Crystal	Space group	Case	Functional	Remark	net magnetization [μB/atom]	measured
Heusler MnCo2Si	-	-	r2SCAN	-	1.3	saturation moment per atom 1.27 μB (full-Heusler, bulk)
VFeCoGe	F-43m	-2.25% uniaxial strain along [111]	LDA	-	0.5	unstrained VFeCoGe (alloy, Im-3m): saturation moment per atom 0.4481 μB (100 K, magnetization isotherm to 3 T)
NaMnAs	P4/nmm	(110)-plane biaxial strain: -1.2%	PBEsol	-	0.0	-
MnB3O6	Ibam	-	PBE+U	-	0.4	-
TiCrN2	Imma	-	LDA	-	0.5	-
Ag6TiV2F18	P1	-	r2SCAN	-	0.1	-
L12 Fe3Ni	Pm-3m	ε_[001] = +1%, uniaxial	PBEsol	-	1.5	-
PdMnSb	I-4m2	-	SCAN	not the ground state	0.0	PdMnSb (F-43m): net moment 1.32 μB/atom
Ti3CrMo2N6	P-6	-	PBEsol	-	0.0	-
Li3Ag2MnF8	Cm	-	r2SCAN	-	0.3	-
MnCd3O4	Pm-3m	-	PBEsol	not the ground state	0.6	-
RbFeGaF6	Imma	-	PBE+U	-	0.0	-
MnS	P63/mmc	-2.4% strain along [11-20], no Poisson relaxation	HSE03	-	0.0	-
Cr3ZnInO8	P63mc	-	PBE+U	-	0.5	-
EuLa2Te4	I-42d	-	PBE+U	-	1.0	-
Co2RuSi	Fm-3m	with the lattice vectors of Co2FeSi	LDA	-	0.7	-
Fe5CoNi4	P2/m	+1% equibiaxial strain in (001), other strain components zero	PBEsol	-	1.7	-
Co3AgCuIn	P-6m2	at 2.5 GPa	WC	-	0.7	-
HfMo2TiO8	P2/m	+1% uniaxial strain along [001]	r2SCAN	-	0.3	-
Mg2LaNi9	R-3m	-	LAK	doubtful	0.3	-
Cs2MnTe2	Ibam	-4.5% uniaxial strain along [010]	PBEsol+U	-	1.0	-
Mg2CdFeO4	P4/mmm	at 10 gigapascals	PBEsol	-	0.4	-
MgCo3Ni3Sn6	Cmm2	-	PBE	-	0.1	-
BiRuLa2O6	R3	at 7.5 gigapascals	SCAN	-	0.1	-
CoZnCr4O8	F-43m	-	PBE+U	-	0.6	-
TbAs	Fm-3m	-	PW91	-	3.4	-
MoVS4	P-6m2	-	HSEsol	-	0.2	-
CuMnP	P4/nmm	ε_[100] = +1.2%, uniaxial	PBE	-	0.0	-
Pb2CoZnS4	P4/mmm	-	WC	-	0.2	-
Ti2MnFe	P4/mmm	+1.5% biaxial strain in the (001) plane	LDA	-	0.1	-
Fe	I4/mmm	(001)-plane biaxial strain: +0.8%	PBE	-	0.0	Fe (bct, I4/mmm): saturation moment per atom 2.2 μB (40 K, 0.8 nm film on MgO(001), Au capped, polarised neutron reflection)
MnP	P63/mmc	-	PBE	not the ground state	0.7	MnP (Pnma): saturation moment per atom 0.65 μB (single crystal, 0 K)